Calculated properties

At the GW (G0W0@r2SCAN) level, Cd2Mg3S3Se2 in No. 44 shows a calculated band-gap energy of 3.2 eV.
According to r2SCAN, Nb4VRh5 in P4/mmm (-1.5% biaxial strain in the (001) plane) has a calculated band-gap energy of 0.0 eV.
According to HSE06, PtZn7 in Fm-3m has a calculated band-gap energy of 0.0 eV.
According to r2SCAN, In3Ni5 in No. 65 (+1.6% equibiaxial strain in (010)) has a calculated band-gap energy of 0.0 eV.
At the HSE06 level, AuBa2CuP2 in No. 187 (P = 6 GPa) shows a calculated band-gap energy of 0.0 eV.
According to HSE06, Mo3Ru2 in No. 166 has a calculated band-gap energy of 0.0 eV.
According to PBE0, C3H9ClSn in No. 11 has a calculated band-gap energy of 6.8 eV.
At the HSE06 level, Fe3MnNiPt in No. 25 shows a calculated band-gap energy of 0.0 eV.
At the HSE06 level, Mg2YAsO6 in R3 (R3 order with 100% unlike pairs) shows a calculated band-gap energy of 5.7 eV.
According to WC, rutile GeO2 has a calculated band-gap energy of 1.5 eV. In experiments on GeO2 (P42/mnm), the band gap is 4.6 eV (rutile, single crystal, spectroscopic ellipsometry).
According to RS-DDH, RbBeP in P63/mmc has a calculated band-gap energy of 1.7 eV.
At the SCAN level, Bi in Im-3m shows a calculated band-gap energy of 0.0 eV. Experimentally, Bi (phase not stated) has a band gap of 0.8 eV (monolayer, planar honeycomb bonded to SiC(0001), topologically nontrivial gap).
According to PBEsol, Ge6SiSn7 in No. 160 has a calculated band-gap energy of 0.0 eV.
At the HSE06 level, In4NP2As in P3m1 shows a calculated band-gap energy of 0.0 eV.
At the HSE06 level, Cd4HgSe5TeZn in No. 8 (uniaxial strain ∥ [001]: +1.5%) shows a calculated band-gap energy of 0.9 eV.
At the MN12-SX level, Ba3GeO in No. 221 shows a calculated band-gap energy of 0.0 eV. As measured, Ba3GeO (orthorhombic inverse perovskite, Pnma) has a band gap of 0.58 eV (ceramic, 300 K, diffuse reflectance).